Hf4CN3 (C2/c, no. 15) / PBEsol / mean atomic volume 11.6 A^3/atom
CoN (F-43m, no. 216), biaxially strained by +2% in the (110) plane / r2SCAN / D(E) averaged from about 0.2 eV below to about 0.2 eV above EF 0.722 states/eV per atom / mean Fermi speed 4.900 10⁵ m/s / E_strain 6.533 meV atom⁻¹ / avg. in-plane stress (+ = tension) 5.800 GPa
cubic BaTiO3, shear strain of +4.5% between the [001] and [110] directions / PBEsol / theoretical Eg^dir 1.642 eV; vs experiment: unstrained BaTiO3 (Pm-3m): band gap = 3.41 eV (thermal gap from high-temperature equilibrium conductivity (above 600 C), conductivity minimum vs PO2)
B2 NiHf / PBEsol / D(E) averaged from about 0.2 eV below to about 0.2 eV above EF 0.888 states/eV per atom / mean Fermi speed 4.884 10⁵ m/s / polycrystalline shear modulus in the Voigt-Reuss-Hill approximation 42.20 GPa / E_VRH 116.7 GPa / elastic modulus C11 213.0 GPa / elastic modulus C12 142.8 GPa
Ti2TaVGe2 (Immm, no. 71) / MACE-MPA-0 (machine-learned potential) / K0 149 GPa
Y3BiO6 (R-3, no. 148) / vdW-DF2 / average electron effective mass 2.99 m0
GaAl3SbPAs2 (Imm2), Imm2 order with 100% unlike pairs / GFN1-xTB (tight binding) / mean atomic volume 22.9 A^3/atom
PbSnS2 (Amm2) / LDA (remark: doubtful) / hole eff. mass (directional harmonic avg.) 0.153 m0
MoMn3Pd12 (P4/mmm, no. 123) / PBEsol / cell parameter a 3.864 Å / lattice parameter c 15.46 Å / density 11.06 g/cm^3 / ⟨dNN⟩ 2.708 Å / distance from molybdenum to the closest atom in its first coordination shell 2.710 Å / largest Mo–ligand distance in the first coordination shell 2.732 Å
MgAl2O4 (Cmcm, no. 63), biaxially strained by +2.4% in the (001) plane / PBEsol / mean atomic volume 8.9 A^3/atom; vs experiment: unstrained MgAl2O4 (Fd-3m): volume = 9.42 Å³/atom (diffraction)
CrCu4Rh2Pd (P-4m2, no. 115) / r2SCAN (remark: doubtful: it includes the strain energy of another functional's geometry) / formation energy 0.02 eV/atom
BaMnSb2O8 (C2/m, no. 12) / HSE06 / theoretical bandgap energy 3.30 eV